Q: What does HSE06 give for MoHf3N4 (I4/mmm, #139)?
A: The calculated band gap is 0.0 eV.

Q: What does HSEsol give for AlZnCa (P4/nmm, #129)?
A: The near-Fermi-level density of states (DOS, window half-width ≈ 0.2 eV) is 0.425 states/eV per atom.

Task: estimate the r2SCAN result for Ca4PCl5 (C2/m) (+2% uniaxial strain along [100], other dimensions held).
Answer: strain energy 2.251 meV atom⁻¹ and uniaxial tensile stress (negative in compression) 1.260 GPa

Q: What does r2SCAN give for Al3Au4 (I4/mmm, #139)?
A: The length of lattice vector a is 3.475 Å, the unit cell dimension c is 19.10 Å, the theoretical density is 12.51 g/cc, the mean nearest-neighbour distance is 2.626 Å, the d_min(Al–first shell) is 2.589 Å and the distance from Al to its farthest first-shell neighbor is 2.996 Å.

Q: What does PBEsol give for TlCaSbBr2F4 (C2, #5)?
A: The lowest optical phonon frequency at Γ (imaginary shown as negative) is -41.56 1/cm, the ε_∞ (isotropic average) is 3.592 and the static refractive index n(0) averaged over directions is 1.895.

Task: estimate the LDA result for BaSiF6 (Fm-3m, #225).
Answer: bulk elastic modulus 56 GPa

Q: What does PBEsol give for Co2C (Pnnm) (-2.4% uniaxial strain along [100])?
A: The V/N is 9 Å³/atom.
When unstrained Co2C (Pnnm) is measured, the volume is 9.38 Å³/atom (diffraction).

Q: What does LDA give for Pb2SnGeAs4 (I-4) (remark: doubtful: the cell is unstable against strain in DFT)?
A: The C11 is 103.9 GPa, the C12 is 58.11 GPa, the C13 is 36.59 GPa, the C33 is 28.04 GPa and the C44 is 12.71 GPa.